Formula & Symmetry & System & Theory & Remark & Calculated E$_{gap}$ [eV] & measured \\
\hline
LuTaO4 & P2/c & - & HSE06 & - & 6.03 & - \\
Li$_2$Ge$_2$S$_5$ & Imm2, no. 44 & - & HSE06 & - & 2.31 & - \\
BeSnP$_2$ & P$\bar{4}$m2, no. 115 & - & HSE06 & - & 1.18 & - \\
MgIn$_4$ & P$\bar{3}$m1, no. 164 & - & r2SCAN+rVV10 & - & 0.00 & - \\
K$_4$TaNb$_3$(BO$_3$)$_8$ & R$\bar{3}$, no. 148 & non-spin-polarized & r2SCAN & - & 3.31 & - \\
In$_4$Se$_5$ & C2, no. 5 & - & HSE06 & - & 1.04 & - \\
Zr4O5N2 & P1 & - & HSE06 & - & 3.44 & - \\
scheelite LiYF$_4$ & - & - & DD-r2SCANH with spin-orbit coupling & - & 13.65 & optical gap 10.7 eV (single crystal, reflection spectra) \\
RuIn$_3$ & P4$_2$/mnm, no. 136 & - & DD-RSH-CAM with spin-orbit coupling & - & 0.37 & - \\
La$_3$AlO$_6$ & Cmc2$_1$, no. 36 & - & HSE06 & - & 5.84 & - \\
LuYPd$_4$Ag$_4$ & Amm2, no. 38 & - & r2SCAN & - & 0.00 & - \\
Hg$_2$AsP$_3$ & Pc, no. 7 & - & HSE06 & - & 1.61 & - \\
Ga$_2$Se$_5$ & I4/m, no. 87 & - & HSE06 & - & 2.19 & - \\
ScSbS3 & P21/m & - & HSE06 & - & 1.41 & - \\
TaON & I41md & - & HSE06 & - & 2.64 & TaON (P21/c): band gap 2.5 eV \\
Al$_2$Si$_7$C$_7$N$_2$ & Cmc2$_1$, no. 36 & - & HSE06 & - & 3.32 & - \\
Zn$_2$Pt$_3$O$_8$ & R3m, no. 160 & - & DD-r2SCANH with spin-orbit coupling & - & 3.53 & - \\
LiCu$_4$B$_{10}$C$_{10}$N$_{10}$I$_5$ & Pm, no. 6 & - & r2SCAN+rVV10 & - & 0.08 & - \\
CaIn$_2$N$_2$ & R$\bar{3}$m, no. 166 & - & r2SCAN+rVV10 & - & 0.84 & - \\
LiZnGe$_2$N$_4$ & I$\bar{4}$, no. 82 & - & r2SCAN+rVV10 & - & 0.00 & - \\
Be$_3$Al$_2$Si$_6$O$_{18}$ & P6/mcc, no. 192 & - & HSE06 & - & 7.24 & band gap 8.9 eV (single crystal, 300 K, estimate from VUV reflection and luminescence excitation spectra) \\
Y$_4$ZrRh$_2$N & C2/c, no. 15 & - & PBEsol & - & 0.00 & - \\
Ta$_2$W$_3$Ge$_2$Si$_8$ & I4/mmm, no. 139 & - & r2SCAN+rVV10 & - & 0.00 & - \\
Na2ZnTiO4 & C2 & no spin & r2SCAN+U & - & 2.49 & - \\
ScTa$_3$C$_4$ & Pm$\bar{3}$m, no. 221 & - & r2SCAN & - & 0.00 & - \\
MgSb$_2$ & P4$_3$2$_1$2, no. 96 & - & r2SCAN+rVV10 & - & 0.33 & - \\
HoCuO$_3$ & Pnma, no. 62 & - & r2SCAN+U & 4f levels left out & 1.10 & - \\
Cs$_2$Rb$_3$KTa$_2$O$_8$ & R3, no. 146 & - & PBE0 & - & 5.64 & - \\
Ta$_2$W$_2$O$_{11}$ & C2, no. 5 & - & r2SCAN+U & - & 2.32 & - \\
InNbMoTe4 & Pbcm & - & HSE06 & - & 0.51 & - \\
Cs$_3$Mo$_2$N$_5$ & R$\bar{3}$c, no. 167 & - & HSE06 & - & 2.15 & - \\
BaMg2Bi2 & P-3m1 & - & HSE06 with spin-orbit coupling & - & 0.48 & - \\